Ti3Ag2 (I4/mmm) was studied in WC, where its electronic density of states near the Fermi level (within about 0.2 eV) equals 1.083 states/eV per atom.
Hf<sub>8</sub>Si (I4/mmm, #139) was studied in HSE12, where its electronic density of states near the Fermi level (within about 0.2 eV) equals 0.576 states/eV per atom.
PdS<sub>6</sub>Ta<sub>2</sub> (C2/m, #12) was studied in HSE06+D3(BJ) (remark: doubtful), where its calculated min. direct gap equals 0.668 eV.
Within RPA@r2SCAN, Co<sub>2</sub>SbZr (P6<sub>3</sub>/mmc, #194) is found to have a formation energy of -0.40 eV per atom.
Within DFT-LDA, Au<sub>5</sub>Nb (Cmmm, #65) (-1% (001) biaxial strain) is found to have an electronic density of states near the Fermi level (within about 0.2 eV) of 0.915 states/eV per atom.
Within DFT (PBEsol), HoCoC (P42/mmc) is found to have an electronic density of states near the Fermi level (within about 0.2 eV) of 2.459 states/eV per atom, an electron spin polarization in an energy window around E<sub>F</sub> of -81.79 % and a largest atomic spin magnetic moment of 3.678 Bohr magnetons.
CuMg<sub>3</sub>O<sub>4</sub> (R-3m, #166) was studied in r2SCAN meta-GGA, where its net spin moment equals 0.12 μB/atom.
Within r2SCAN meta-GGA, CsMnFeO6 (P312) is found to have a largest atomic spin magnetic moment of 2.423 Bohr magnetons and an E − E(P-31m ordering) of 0.235 meV atom⁻¹.
Within DFT-LDA, AlCuPt<sub>2</sub>W<sub>2</sub> (P2<sub>1</sub>/m, #11) (-3% (001) biaxial strain) is found to have an electronic density of states near the Fermi level (within about 0.4 eV) of 0.465 states/eV per atom.
Within HSE06+D3(BJ), C8H12O4 (P-1) (at 8 GPa) is found to have an effective mass of electrons of 2.60 mₑ.
bismuth oxysulfide (Pnnm, #58) (+0.5% (100) biaxial strain) was studied in rSCAN (remark: doubtful), where its hole eff. mass (directional harmonic avg.) equals 0.898 mₑ.
Within mBJ, Rb2NaCoH6 (P-3m1) (+3.6% shear strain between [0001] and [1-100]) is found to have an optical transition energy (median) of 9.866 eV.
S<sub>2</sub>Se<sub>2</sub>Sn<sub>2</sub>Te<sub>2</sub>Zr (C2/m, #12) was studied in r2SCAN+D3(BJ), where its electronic density of states near the Fermi level (within about 0.2 eV) equals 0.235 states/eV per atom.
TlSe-type thallium indium disulfide was studied in HSE06@PBE, where its calculated min. direct gap equals 1.420 eV. In experiments on TlInS2 (layered, C2/c), the smallest direct gap is 2.58 eV (10 K, absorption and reflection spectroscopy).
Be<sub>2</sub>S<sub>3</sub>TeZn<sub>2</sub> (Cm, #8) was studied in rMS-RPBEl (remark: doubtful), where its effective mass of electrons equals 0.41 mₑ.
C10H24Cu2N4O8 (P-1) was studied in rev-vdW-DF2+U (remark: not the ground state), where its largest atomic spin magnetic moment equals 0.605 Bohr magnetons.
Cr<sub>3</sub>GaMn<sub>2</sub>S<sub>8</sub> (R-3m, #166) was studied in rev-vdW-DF2 (remark: not the ground state), where its net spin moment equals 1.35 μB/atom.
Within rev-vdW-DF2, AlPt<sub>2</sub>Ti (P4/mmm, #123) (-2% (001) biaxial strain) is found to have an average volume per atom of 14.6 A^3/atom.
Within HSE06 hybrid DFT, Pt5Zn (P4/mmm) is found to have an electronic density of states near the Fermi level (within about 0.2 eV) of 0.838 states/eV per atom, a C11 of 365.5 GPa, a C12 of 134.7 GPa, a C13 of 228.2 GPa, a C33 of 275.0 GPa and a C44 of 75.31 GPa.
Within DFT (PBEsol), Ag<sub>2</sub>LiSe<sub>4</sub>Ta (P222, #16) is found to have an E − E(P-42m ordering) of 62.57 meV atom⁻¹.
Within r2SCAN meta-GGA, Co<sub>3</sub>FePd (P-1, #2) ([010] axis strained by +1.5%, remaining dimensions unchanged) is found to have an electronic density of states near the Fermi level (within about 0.4 eV) of 0.799 states/eV per atom, an electron spin polarization in an energy window around E<sub>F</sub> of -68.65 % and a largest atomic spin magnetic moment of 2.991 Bohr magnetons.
Within DFT (PBEsol), CaN<sub>6</sub> (P2<sub>1</sub>/m, #11) (remark: without LO-TO splitting) is found to have a highest optical phonon frequency at Γ of 2311 cm⁻¹.
Within r2SCAN meta-GGA, As<sub>3</sub>Bi<sub>2</sub>GaIn<sub>4</sub> (Imm2, #44) is found to have an average volume per atom of 25.4 A^3/atom.
Within r2SCANh, Sb2Te3 (R-3c) (-2% uniaxial strain along [1-100]) is found to have an average volume per atom of 39.9 A^3/atom. As measured, unstrained Sb2Te3 (R-3m) has a volume of 31.24 Å³/atom (diffraction).
AlAsB<sub>5</sub>P<sub>5</sub> (P3m1, #156) (+3% uniaxial strain parallel to [11-20]) was studied in SCAN, where its calculated VBM–CBM gap equals 0.00 eV.
Within DFT-LDA, CoMgMnPt (F-43m, #216) is found to have an electronic density of states near the Fermi level (within about 0.2 eV) of 0.462 states/eV per atom, a ⟨v<sub>F</sub>⟩ of 1.960 10⁵ m/s, an electron spin polarization in an energy window around E<sub>F</sub> of 59.33 % and a largest atomic spin magnetic moment of 2.884 Bohr magnetons.
PtTaW<sub>2</sub> (Fm-3m, #225) was studied in EAM (force field), where its incompressibility equals 248 GPa.
Within HSE06 hybrid DFT, Sr2PtH4 (I4/mmm) is found to have an average volume per atom of 14.8 A^3/atom.
B<sub>2</sub>Ir<sub>3</sub>Pu (P6/mmm, #191) (+2.4% (0001) biaxial strain) was studied in DFT (PBEsol), where its length of lattice vector a equals 5.753 Å, its c-axis length equals 2.845 Å, its ρ equals 17.15 g/cm3, its mean distance to the closest neighbouring atom equals 2.297 Å, its shortest B–X distance (X in the first shell) equals 2.187 Å and its longest B–neighbour distance in the first coordination sphere equals 2.187 Å.
CuPd<sub>5</sub> (Cmmm, #65) (+1.5% (001) biaxial strain) was studied in DFT (PBEsol), where its electronic density of states near the Fermi level (within about 0.2 eV) equals 1.343 states/eV per atom, its strain energy equals 2.836 meV atom⁻¹ and its avg. in-plane stress (+ = tension) equals 2.238 GPa.
C<sub>5</sub>Ge<sub>2</sub>Si<sub>7</sub> (R3m, #160) (under 1 GPa pressure) was studied in BEEF-vdW, where its electronic density of states near the Fermi level (within about 0.4 eV) equals 0.180 states/eV per atom.
MgPd<sub>2</sub>Zr (Cmmm, #65) (+4.5% (100) biaxial strain) was studied in HSE06 hybrid DFT, where its calculated VBM–CBM gap equals 0.00 eV.